Computed values

PBE+U run on CsMnNiF6 [Imma] finished: atomic volume = 16.1 A^3/atom
WC run on Co2CuNi [R3m, no. 160] finished: calculated bandgap energy = 0.00 eV
revPBE run on Ca2Mg3Si [R-3m, no. 166] finished: density of states within about 0.2 eV of the Fermi energy = 0.667 states/eV per atom
DFT (LDA) run on GaAlNP [P3m1] finished: lowest zone-centre optic mode frequency (negative when imaginary) = 117.7 cm^-1
PBE+U run on Co2NiAs2O8 [P21/c] finished: formation enthalpy = -1.56 eV atom⁻¹
non-SCC DFTB (tight binding) run on low cristobalite (O2Si) finished: atomic volume = 13.5 A^3/atom [experimental value: volume = 14.27 Å³/atom (diffraction)]
DFT-PBE run on CdPtS2 [P4/mmm, no. 123] finished: elastic-constant Debye temperature T_D = 265.9 K
rSCAN run on ordered AlSb0.25As0.75 [P-43m, no. 215] finished: atomic volume = 24.4 A^3/atom
DFT-PBEsol run on Fe6PtAu [P4/mmm], +1.5% uniaxial strain along [110] finished: atomic volume = 12.7 A^3/atom
DFT-PBE run on Ge2O6SnTi [Pmm2, no. 25] (remark: without LO-TO splitting) finished: highest optical phonon frequency at Γ = 846 cm^-1
r2SCAN+rVV10 run on TiNbSi2 [Fm-3m] finished: atomic volume = 15.2 A^3/atom
optB88-vdW run on Br2Fe2O5Sr3 [I4/mmm, no. 139], ε_biax = +1.5% in the (001) plane, all other strains zero (remark: not the ground state) finished: density of states within about 0.4 eV of the Fermi energy = 0.337 states/eV per atom, spin polarisation of the electronic states near the Fermi level = -24.03 %, maximum local spin moment = 3.358 μ_B [experimental value: unstrained Br2Fe2O5Sr3 (I4/mmm): ordered moment = 4.08 μB (for Fe, 4 K, neutron powder diffraction)]
PBEsol+D3(BJ) run on CsNaAu2 [P4/mmm] finished: density of states within about 0.2 eV of the Fermi energy = 0.083 states/eV per atom
PBE+D3(BJ) run on NbS4Se4W3 [Pm, no. 6], uniaxially strained by +1.5% along [010] finished: atomic volume = 19.1 A^3/atom
DFT-r2SCAN run on O4RuW [Cmmm, no. 65], biaxially strained by +2% in the (010) plane finished: density of states within about 0.2 eV of the Fermi energy = 0.442 states/eV per atom, strain energy = 17.01 meV/atom, direction-averaged in-plane stress σ_ip (positive for tension) = 12.42 GPa
DFT-PBE run on InSe, sheet, uniaxial strain of +4% parallel to the shortest primitive vector, no Poisson relaxation finished: CBM effective mass = 0.39 m₀
MACE-MPA-0 (machine-learned potential) run on FeNi [Pm-3m] finished: formation enthalpy = 0.06 eV atom⁻¹
RPBE run on Hf2Si4VZr [Pmm2, no. 25] (remark: doubtful: it includes the strain energy of another functional's geometry) finished: formation enthalpy = -0.38 eV atom⁻¹
DFT-PBEsol run on Br6Cs2GePb [P4/mmm, no. 123] finished: crystal density = 4.626 g/cc, average nearest-neighbor distance ⟨d_NN⟩ = 3.033 angstrom, lattice parameter a = 5.703 angstrom, unit-cell edge length c = 22.62 angstrom, mean Pb-site bond distance (CN = 6) = 2.887 angstrom
PBE+D3(BJ) run on B2NP [P-6m2, no. 187] finished: CBM effective mass = 0.28 m₀
DFT-r2SCAN run on ordered Sr0.5Ca0.5HfO3 [I-42m, no. 121], biaxially strained by -3.6% in the (001) plane finished: atomic volume = 12.6 A^3/atom
DFT-PBE run on CrErSi3 [P63/mmc, no. 194] finished: atomic volume = 16.3 A^3/atom
HSE06@PBE run on In5Al3N8 [C2/m], +0.5% biaxial strain in the (010) plane finished: calculated minimum direct band gap = 2.240 eV
DFT-PBE run on O4TaY [P21, no. 4], sheared by +1.12% between the [001] and [010] axes finished: CBM effective mass = 1.34 m₀
PBE+U run on Eu2Ge3Lu [Fddd, no. 70] finished: maximum local spin moment = 6.750 μ_B
DFT-PBEsol run on Ga7PAs6 [R3] finished: lowest zone-centre optic mode frequency (negative when imaginary) = 81.23 cm^-1
DFT-PBEsol run on PtPdSi2 [Pmn21], at 12 GPa finished: calculated bandgap energy = 0.00 eV
DFT-r2SCAN run on cubic perovskite HfO3Sr finished: atomic volume = 13.8 A^3/atom
PBE+D3 run on Cd [P6/mmm, no. 191] finished: density of states within about 0.2 eV of the Fermi energy = 0.371 states/eV per atom
DFT-r2SCAN run on NiPtSi2 [Pmn21, no. 31] finished: density of states within about 0.2 eV of the Fermi energy = 0.244 states/eV per atom
EAM (force field) run on B11 CuTi, biaxially strained by -1% in the (100) plane finished: strain energy = 0.313 meV/atom, direction-averaged in-plane stress σ_ip (positive for tension) = -0.348 GPa
DFT-PBEsol run on ordered Mg0.25Zn0.75O [Amm2, no. 38], biaxially strained by -3.6% in the (010) plane finished: atomic volume = 12.0 A^3/atom